Computed values

SCAN run on Cu₃Mg(OH)₆Cl₂ in P3̄m1, no. 164 finished: magnetic moment = 0.17 μB per atom
PBEsol run on C15 ytterbium dialuminide finished: atomic volume = 19.7 Å3/atom
r²SCAN+rVV10, corrected for spin-orbit coupling run on half-Heusler ZrCoSb finished: calculated min. direct gap = 1.91 eV
optB86b-vdW run on CsErZnSe₃ in Cmcm, no. 63 finished: atomic volume = 29.1 Å3/atom; vs observed: volume = 29.45 Å³/atom (153 K, diffraction)
MS2 run on MgNi₃C in Pm3̄m, no. 221 finished: atomic volume = 10.8 Å3/atom
vdW-DF3-opt2 run on wolframite-type magnesium tungsten oxide in P2/c, no. 13 (remark: without LO-TO splitting) finished: highest-frequency Γ mode without LO–TO splitting = 898 cm⁻¹; vs observed: highest zone-centre phonon = 916.8 cm⁻¹ (wolframite, highest Raman-active mode (Ag); infrared modes not listed, Raman spectroscopy)
HSE06 run on cobalt(II) carbonate in R3̄c, no. 167 finished: bulk modulus = 128 GPa; vs observed: bulk modulus = 125 GPa
HSE06+D3 run on millerite (NiS) in R3m (remark: D3 may have made this false) finished: unit-cell edge length a = 9.712 angstrom, cell length c = 3.118 angstrom; vs observed: a = 9.616, c = 3.152 Å (millerite, 298 K, X-ray diffraction)
r²SCAN+D4 run on thulium nickel borocarbide in I4/mmm, no. 139 finished: atomic volume = 10.4 Å3/atom
revPBE+D3 run on V5Si3 in I4/mcm finished: magnetic moment = 0.00 μB per atom
BLYP run on TiP-type molybdenum monocarbide finished: unit-cell edge length a = 3.074 angstrom, cell length c = 10.695 angstrom; vs observed: a = 2.932, c = 10.97 Å (γ′, hexagonal, x-ray diffraction)
r²SCAN run on BaHo2ZnO5 in Pnma finished: atomic volume = 13.6 Å3/atom; vs observed: volume = 13.85 Å³/atom (diffraction)
vdW-DF2 run on CsSbSe2 in P21/c finished: unit-cell edge length a = 8.244 angstrom, unit-cell parameter b = 10.393 angstrom, cell length c = 7.717 angstrom, unit cell parameter beta = 101.23 deg
r²SCANh run on α-arsenic tritelluride in C2/m, no. 12 finished: elastic stiffness constant C33 = 31.4 GPa, elastic stiffness constant C44 = 24.6 GPa, elastic stiffness constant C66 = 6.5 GPa
r²SCAN+D4 run on Ba₂B₁₀O₁₇ in P1̄, no. 2 finished: atomic volume = 10.6 Å3/atom; vs observed: volume = 10.64 Å³/atom (296 K, diffraction)
HSEsol run on beryllium in P6₃/mmc, no. 194 (remark: without LO-TO splitting) finished: highest-frequency Γ mode without LO–TO splitting = 717 cm⁻¹